DFT results

With optB88-vdW, we obtain for a (100) slab of Cd$_{5}$Se$_{4}$Te [I$\bar{4}$m2] (t$_{film}$ = 6.7 Å) an IP of 5.49 eV. With PBEsol, we obtain for BaPbHfZrO$_{6}$ [Pmmm] (remark: doubtful) a hole effective mass (harmonic mean over directions) of 1.599 m₀. When SiO2 (amorphous) is measured, the electron affinity is 0.9 eV (300 K, approximate). With PBE, we obtain for a (110) slab of silicon dioxide [I$\bar{4}$] (t$_{film}$ = 12.5 Å) an electron affinity of 4.39 eV. Calculations on CdMgAl$_{2}$Ga$_{2}$O$_{8}$ [Imm2] with SevenNet-0 (machine-learned potential) yield a transverse sound velocity v$_{t}$ of the polycrystalline aggregate of 3.496 km/s and an elastic Debye temperature θ$_{D}$ of 527.9 K. With LDA, we obtain for a neutral $\mathrm{v_{Ge}}$ center in SnGeSiN$_{4}$ [P2$_{1}$/m] (supercell size: 28 atoms) (remark: doubtful: the moment doesn't fit the electron count, so bands are partly filled on this k-mesh) a net magnetic moment of the simulation cell (spin only) of 2.337 μB and a maximum local spin moment of 0.426 μB. Calculations on the (11-20) surface of CsRbClI [R3m] (7.7 Å film) with LAK yield an electron affinity of 1.51 eV. In experiments on Sb (R-3m), the volume is 29.99 Å³/atom (78 K, diffraction). With PET-OMAD-S (machine-learned potential), we obtain for rhombohedral antimony [R$\bar{3}$m] a volume of 29.8 Å^3/atom. When SrAl2B2O7 (R32) is measured, a = 4.904, c = 23.935 Å (diffraction). Calculations on SrAl2B2O7 [R32] with PBEsol yield a lattice parameter a of 4.905 Å and a c-axis lattice parameter of 24.14 Å.